First-principles data

InGaN2 [P3m1] / r²SCAN-L / mean atomic volume 13.6 Å³ per atom
Ba2AlAu [#156] / WC / mean atomic volume 37.6 Å³ per atom
L12 FePd3 [#221], +1.5% biaxial strain in the (110) plane / HSE06 hybrid DFT / net magnetization 1.14 μB/atom; vs observed: unstrained FePd3 (Pm-3m): saturation moment per atom 1.09 μB (experimental moment per formula unit)
CsKSe [C2/m], on the lattice of CsTlSe / TPSSh / theoretical bandgap energy 2.27 eV
NbIrCo [#194] / r2SCAN meta-GGA / theoretical bandgap energy 0.00 eV
Y3Si2N3O4 [#119], on the lattice of La3Si2N3O4 / HSE06 hybrid DFT / theoretical bandgap energy 2.48 eV
Tl3TeCl [#12] / r²SCAN+rVV10 / lowest zone-centre optic mode frequency (negative when imaginary) 14.04 cm^-1
BeGa2SiN4 [#121] / SevenNet-0 (machine-learned potential) / B0 199 GPa
NiAuAgIn2 [#156] / MACE-MPA-0 (machine-learned potential) / lowest zone-centre optic mode frequency (negative when imaginary) 49.53 cm^-1
GaAl2As3 [P3m1] / PBE0-1/3 / theoretical minimum direct energy gap 3.216 eV
ordered Mg0.5Cd0.5Se [#115], on the lattice of MgCdS2 / GLLB-SC / theoretical minimum direct energy gap 3.179 eV
10H-SiC [P3m1], +1% uniaxial strain along [0001], other dimensions held / SevenNet-l3i5 (machine-learned potential) / ΔE vs. the undeformed cell 1.458 meV per atom / σ_uniaxial (tensile > 0) 4.413 GPa
KNaCaSn [#216] / BLYP+D3(BJ) / E_form -0.49 eV/atom
ordered Ga0.5Al0.5As [#156], +0.5% biaxial strain in the (0001) plane / PBEsol+D3(BJ) / ΔE vs. the undeformed cell 0.571 meV per atom / mean in-plane stress σ∥ (positive = tensile) 0.842 GPa
PtPbBiO6 [#149] / r2SCAN meta-GGA / density of states within about 0.2 eV of the Fermi energy 0.307 states/eV per atom
HfPdAuIn [Imm2] / r²SCAN+SOC / density of states within about 0.4 eV of the Fermi energy 0.396 states/eV per atom